According to HSEsol, PbMg8Hg8Cd15Se32 in P-4 has a calculated electronic band gap of 1.02 eV.
According to DFT-HSE06, LaMoBO6 in P21/c has a calculated electronic band gap of 5.11 eV.
According to DFT-HSE06, SrV2O6 in C2/m has a calculated electronic band gap of 4.56 eV.
At the DD-r2SCANH with spin-orbit coupling level, cristobalite-like GeSe2 in I-42d shows a calculated electronic band gap of 2.55 eV. When GeSe2 (amorphous) is measured, the optical gap is 2.18 eV (298 K, Tauc gap).
At the DFT-r2SCAN level, PrNiSn2 in Cmcm (remark: 4f levels left out) shows a calculated electronic band gap of 0.00 eV.
At the G0W0 with spin-orbit coupling level, Rb2Pb2O3 in I213 shows a calculated electronic band gap of 2.56 eV.
At the r2SCAN+rVV10 level, ScSbTe3 in Pnma shows a calculated electronic band gap of 0.86 eV.
At the DFT-HSE06 level, Pb2SiSe4 in P21/c shows a calculated electronic band gap of 2.42 eV.
At the DFT-HSE06 level, Sc4Zr3O12 in P-1 shows a calculated electronic band gap of 5.83 eV.
According to TASK, Cu2B2SeS3 in C2 has a calculated electronic band gap of 2.17 eV.
According to evGW0, X2-Y2SiO5 has a calculated electronic band gap of 7.59 eV. In experiments on it, the optical gap is 6.69 eV (8 K).
According to r2SCAN+rVV10, Ti4CoBi2 in I4/mcm has a calculated electronic band gap of 0.00 eV.
According to DFT-HSE06, zinc-blende GaP in F-43m has a calculated electronic band gap of 2.26 eV. When it is measured, the band gap is 2.26 eV (approximate).
At the an optimally tuned hybrid with spin-orbit coupling level, Zr3GeO8 in I-42m shows a calculated electronic band gap of 6.25 eV.
At the r2SCANh level, BiAl7Te16O44 in P1 shows a calculated electronic band gap of 3.71 eV.
According to G0W0 with spin-orbit coupling, Bi2O2(SO3) in P1 has a calculated electronic band gap of 3.15 eV.
At the DFT-r2SCAN level, CaPd2Al3 in P6/mmm shows a calculated electronic band gap of 0.00 eV.
At the DFT-HSE06 level, SrGeO3 in P-1 shows a calculated electronic band gap of 5.29 eV. Experimentally, SrGeO3 (cubic perovskite, Pm-3m) has a band gap of 2.7 eV.
According to HSE06+D3, USnO in P4/nmm has a calculated electronic band gap of 0.00 eV.
According to DFT-HSE06, SrAgP in P63/mmc has a calculated electronic band gap of 0.88 eV.
At the r2SCAN+U level, Zn4Cr3Sb(P2O7)4 in P1 shows a calculated electronic band gap of 1.67 eV.
According to DFT-HSE06, In2TeSe4 in I4/m has a calculated electronic band gap of 2.11 eV.
According to DFT-HSE06, CaSi(BO3)2 in R-3 has a calculated electronic band gap of 7.90 eV.
According to r2SCAN+U, PtVO4 in Cmmm has a calculated electronic band gap of 0.12 eV.